Calculated properties

According to GFN1-xTB (tight binding), wurtzite gallium mononitride in P6_3mc (under uniaxial strain of +1.5% in the [11-20] direction, other dimensions fixed) has an energy relative to the unstrained cell of 1.569 meV/atom and a uniaxial stress, positive in tension of 2.544 GPa.

According to PBE, Nb4V2Ge5 in Ibam has a largest spin moment on one atom of 0.000 μB.

According to LDA (VWN), WPtS4 in P-6m2 ((0001) in-plane biaxial strain of +2%) has a density of states within about 0.2 eV of the Fermi level of 0.493 states/eV per atom.

At the PBE level, Mg5Hg3S4Se4 in R3m (-1.5% biaxial strain in the (0001) plane) shows an energy relative to the unstrained cell of 3.284 meV/atom and a mean in-plane stress, positive in tension of -1.305 GPa.

According to r²SCAN, paraelectric lithium metaniobate has a calculated band gap of 2.91 eV. In the lab, LiNbO3 (R3c) shows a band gap of 4.0 eV (approximate value).

At the revPBE level, wurtzite cadmium(II) telluride in P6_3mc shows an elastic constant C33 of 58.18 GPa, an elastic constant C44 of 11.16 GPa, a Poisson's ratio (Hill average) of 0.319, a longitudinal speed of sound in a polycrystal of 3.030 km/s, a transverse speed of sound in a polycrystal of 1.562 km/s and an elastic Debye temperature of 156.1 K. In experiments on CdTe (sphalerite, F-43m), the Debye temperature is 163 K (0 K). In experiments on CdTe (zincblende, F-43m), the Poisson's ratio is 0.41, the longitudinal speed of sound is 3.4 km/s (300 K) and the transverse speed of sound is 1.7 km/s (300 K).

According to PBE, Cd2Zn2TeSe3 in Fmm2 (remark: without LO-TO splitting) has a highest zone-center phonon of 189 cm⁻¹.

At the PBEsol level, C3Si5 in Amm2 shows a volume of 12.2 Å³ per atom.

According to PBEsol+D3(BJ), In2GaAlS6 in R3 has an electron effective mass of 0.11 electron masses.

According to rev-vdW-DF2, CdZnO2 in P4/mmm (at 6 GPa) has a density of states within about 0.2 eV of the Fermi level of 0.075 states/eV per atom.

According to PW91, AgCuSn2 in P-3m1 has a calculated band gap of 0.00 eV.

At the BLYP level, corundum-type Ti2O3 in R-3c shows a volume of 10.9 Å³ per atom. Experiment gives it a volume of 10.53 Å³/atom (diffraction).